DFT results

InSrF5 [P-1] by evGW0@PBEsol -> calculated smallest direct gap 7.770 eV
Kr [Pm-3n] by optPBE-vdW -> volume 48.9 Å³ per atom
CoCs2Cl4F2 [I4/mmm] by PBEsol (remark: doubtful) -> formation energy -1.61 eV per atom
scheelite-type ZrGeO4 by r2SCAN (remark: without LO-TO splitting) -> highest zone-center phonon 794 cm⁻¹; vs experimental value: highest zone-centre phonon 802 cm⁻¹ (powder, Raman spectroscopy)
AlYLuMg [F-43m] by MS1 -> volume 23.8 Å³ per atom
Ga4N2PAs [Pm] by PBEsol -> volume 16.0 Å³ per atom
AuLiBa2O4 [P4/mmm] by HSE06 -> calculated smallest direct gap 2.653 eV, hole mass (harmonic mean over directions) 1.244 m_e, shear modulus (Hill average) 32.94 GPa, Young's modulus (Hill average) 87.55 GPa, Poisson's ratio (Hill average) 0.329, longitudinal speed of sound in a polycrystal 4.273 km/s
Fe2ErSi2 [I4/mmm] by MS-B86bl -> calculated band gap 0.00 eV
cubic perovskite CsYbCl3 [Pm-3m] by HSE06 -> calculated band gap 3.00 eV
Ag3Li2NaC6 [R32] by PET-OMat-S+D3(BJ) (machine-learned potential) -> highest zone-centre vibration of the computed cell 1978 cm⁻¹, energy of mixing from LiAgC2 and NaAgC2 in the P-6m2 structure 1.350 meV/atom
chalcopyrite SnCdAs2 [I-42d], under biaxial strain of +1.6% in the (110) plane, other dimensions fixed by PBEsol (remark: without LO-TO splitting) -> highest zone-center phonon 213 cm⁻¹
InB4P3As2 [I-4m2] by HSE06 -> volume 15.5 Å³ per atom